Simulation summary

Formula	Symmetry	System	Functional	Remark	Result	measured
LaYSbBi	R3m	-	HISS+SOC	-	calculated energy band gap 0.0 eV	-
TiBi2AlO6	R3	-	DFT (PBEsol)	-	D_calc 8.420 g cm⁻³; avg. NN distance r_NN 2.002 Å; unit-cell edge length a 5.515 Å; lattice constant c 13.23 Å; ⟨d⟩ from the Al site to its 6 NNs 1.926 Å	-
Ti2Pd4Ni2B	I4/mmm	-	MACE-MPA-0 (machine-learned potential)	doubtful: the cell is unstable against strain in DFT	stiffness matrix element C44 23.66 GPa; ν_H 0.394; longitudinal sound speed in the polycrystalline material 4.872 km/s; isotropic aggregate V_S 2.036 km/s; θ_D^el 287.6 K	-
AgF2H	R-3m	+2% biaxial strain in the (0001) plane	HSE06 hybrid DFT	-	calculated minimum direct band gap 3.488 eV	-
CdMnSSe	Pmm2	-	DFT-LDA	-	total magnetic moment per atom 1.2 μB per atom	-
In2CS	I-42d	+4.5% uniaxial strain along [110]	HSE06 hybrid DFT	-	avg. transverse strain ε_T -1.377 %	-
AlInTe3	R3m	-	rev-vdW-DF2	-	electron band mass 0.27 m_0	-
Ir3Pt2Al5	P4/mmm	+2% biaxial strain in the (001) plane, other dimensions held	OFR2	-	density of states within about 0.2 eV of the Fermi energy 0.258 states/eV per atom; strain energy per atom 16.40 meV per atom; average in-plane normal stress (+ tensile, − compressive) 9.222 GPa	-
Ba2MnMoO6	Fm-3m	-	r2SCAN meta-GGA	-	total magnetic moment per atom 0.5 μB per atom	-
VSeSN3Cl2	P-1	-	MACE-MPA-0 (machine-learned potential)	doubtful: it includes the strain energy of another functional's geometry	ΔE_f -0.2 eV per atom	-
LaCoPtSi2	P4/nmm	spins alternating (100) planes	r2SCAN meta-GGA	-	volume 17 Å3/atom	-
Ba2Sc2O5	Pbam	at 8 GPa	HSE06 hybrid DFT	-	strong-absorption onset (α = 10 μm⁻¹) 6.017 eV; reflectance at 589 nm 10.71 %; index of refraction at 589 nm 1.973; extinction coefficient at 589 nm 0.000; index of refraction at 193 nm 2.558; extinction coefficient at 193 nm 0.257	-
Cd4Zn3S6Se	R3m	-	HSE06 hybrid DFT	-	calculated minimum direct band gap 1.752 eV	-
CrAu5As	P4/mmm	-	PET-OMat-S (machine-learned potential)	not the ground state; without LO-TO splitting	highest phonon wavenumber at q = 0 (without LO–TO splitting) 167 cm-1	-
Sr5Mn5O13	P4/m	-	DFT (PBEsol)	not the ground state	ΔE_f -2.3 eV per atom	-
CaFeNiSi2	I-4m2	-	HSE06 hybrid DFT	-	density of states within about 0.4 eV of the Fermi energy 0.266 states/eV per atom	-
wurtzite indium arsenide	-	+0.8% biaxial strain in the (10-10) plane	HSE06 hybrid DFT	-	calculated energy band gap 0.4 eV	InAs (wurtzite, P63mc): band gap 0.44 eV (nanostructure, 300 K, polarized photocurrent spectroscopy)
Rb2AuBr7	I4/mmm	-	M06-SX	-	calculated minimum direct band gap 2.636 eV; reciprocal of the direction-averaged inverse hole effective mass 0.766 m_0	-
SnZnSSe	P63mc	on the lattice of HgZnSSe	r2SCAN meta-GGA	-	calculated energy band gap 0.3 eV	-
orthorhombic iridium monosilicide	-	+4.5% uniaxial strain along [010]	HSE06 hybrid DFT	-	density of states within about 0.2 eV of the Fermi energy 0.383 states/eV per atom	-
VNbCN	C2/m	at 12 GPa	DFT (PBEsol)	-	density of states within about 0.2 eV of the Fermi energy 0.388 states/eV per atom	-
Pd3CoPtNi5	Pm	-1.5% biaxial strain in the (001) plane	EAM (force field)	-	volume 12 Å3/atom	-
Cs5AgAs2	R-3m	-	WC	-	volume 38 Å3/atom	-
InGaO3	C2/c	-	HSE06 hybrid DFT	-	volume 12 Å3/atom	InGaO3 (P63/mmc): volume 11.42 Å³/atom (diffraction)